Computed values

According to HSE06 hybrid DFT, rock-salt TaC (Fm$\bar{3}$m, no. 225) (+1.5% shear strain between [001] and [110]) has an electronic density of states near the Fermi level (within about 0.2 eV) of 0.257 states/eV per atom, a mean Fermi velocity ⟨v$_F$⟩ of 11.63 10⁵ m/s, an E$_{strain}$ of 1.593 meV per atom and a tangential stress of 3.163 GPa.
At the HSE06 hybrid DFT level, TiRhAg (C2/c, no. 15) shows an electronic density of states near the Fermi level (within about 0.2 eV) of 0.297 states/eV per atom, a G$_{VRH}$ of 37.71 GPa, a Young's modulus E in the Hill approximation of 105.4 GPa, a ν$_{VRH}$ of 0.398, a longitudinal wave velocity of the polycrystalline aggregate of 4.895 km/s and a transverse wave speed c$_T$ in a polycrystalline solid of 2.016 km/s.
At the PBEsol+D3 level, CsRbKBi (F$\bar{4}$3m, no. 216) shows a frequency of the lowest Γ-point optical mode (negative values denote imaginary frequencies) of 42.82 cm-1.
At the optPBE-vdW level, Hf3ZnAl2 (P4/mmm) shows an electronic density of states near the Fermi level (within about 0.2 eV) of 0.819 states/eV per atom.
According to LAK, MgInGa$_4$S$_8$ (F$\bar{4}$3m, no. 216) (-2% uniaxial strain along [111]) has an electronic density of states near the Fermi level (within about 0.4 eV) of 0.179 states/eV per atom.
At the PET-MAD-S 1.6 (machine-learned potential) level, Au$_6$CdAg (Cmmm, no. 65) shows a formation energy of -0.09 eV atom⁻¹.
At the GGA-PBEsol level, Y$_3$PdAg$_2$ (P4/mmm, no. 123) (on the lattice of Sc3PdAg2) shows an electronic density of states near the Fermi level (within about 0.2 eV) of 0.759 states/eV per atom, an isotropically averaged Drude plasma energy of 5.655 eV, a ħω_p,ab of 5.885 eV, an intraband plasma energy for polarisation parallel to the c axis of 5.163 eV, a (ρλ)_avg over directions of 8.903 10⁻¹⁶ Ω m² and a product of resistivity and electron mean free path in the ab plane of 8.360 10⁻¹⁶ Ω m².
At the HSE06+D3(BJ) level, HfTi3S3Se5 (Pm) (remark: doubtful: it includes the strain energy of another functional's geometry) shows a formation energy of -1.44 eV atom⁻¹.
According to r2SCAN meta-GGA, SrAgLiGe$_2$ (I$\bar{4}$m2, no. 119) has a density of 5.458 g/cm3, a mean nearest-neighbor separation of 2.708 angstrom, a cell parameter a of 4.391 angstrom, a c of 10.97 angstrom and a mean bond length between the Li site and its 4 nearest neighbours of 2.676 angstrom.
At the HSE06 hybrid DFT level, TiAlGe (P$\bar{6}$2m, no. 189) (remark: doubtful: it includes the strain energy of another functional's geometry) shows a formation energy of -0.34 eV atom⁻¹.
At the r2SCAN meta-GGA level, CdO (F$\bar{4}$3m, no. 216) shows an average volume per atom of 16.3 Å3/atom. As measured, CdO (Fm-3m) has a volume of 12.94 Å³/atom (diffraction).
According to PBEsol+DMFT, SrRh$_2$B$_2$N (I4/mmm, no. 139) has a maximum long-time d-shell magnetic moment in the paramagnetic phase of 0.032 μB, a largest unscreened (instantaneous) d-shell local moment of 1.177 μB and a m*/m$_{band}$ of 1.086.
At the PET-OMat-S (machine-learned potential) level, Ta$_2$PtGa$_3$ (R$\bar{3}$m, no. 166) shows a second-order elastic constant C$_{44}$ of 77.75 GPa, a ν$_{VRH}$ of 0.301, a longitudinal wave velocity of the polycrystalline aggregate of 4.573 km/s, a transverse wave speed c$_T$ in a polycrystalline solid of 2.439 km/s and a Debye temperature from elastic constants of 323.5 K.
According to r2SCAN meta-GGA, InAl$_5$As$_3$P$_3$ (P3m1, no. 156) (-2% biaxial strain in the (0001) plane) has a frequency of the lowest Γ-point optical mode (negative values denote imaginary frequencies) of 39.27 cm-1.
At the GGA-PBEsol level, Ru$_2$AuAl$_3$ (Cmmm, no. 65) shows an electronic density of states near the Fermi level (within about 0.2 eV) of 0.211 states/eV per atom, a G$_{VRH}$ of 108.6 GPa, a Young's modulus E in the Hill approximation of 275.4 GPa, an isotropically averaged Drude plasma energy of 4.135 eV, a (ρλ)_avg over directions of 22.27 10⁻¹⁶ Ω m² and a ν$_{VRH}$ of 0.268.
At the GGA-PBEsol level, ordered BaW$_{0.5}$Mo$_{0.5}$O$_4$ (I$\bar{4}$, no. 82) (remark: doubtful) shows a hole eff. mass (directional harmonic avg.) of 2.991 mₑ.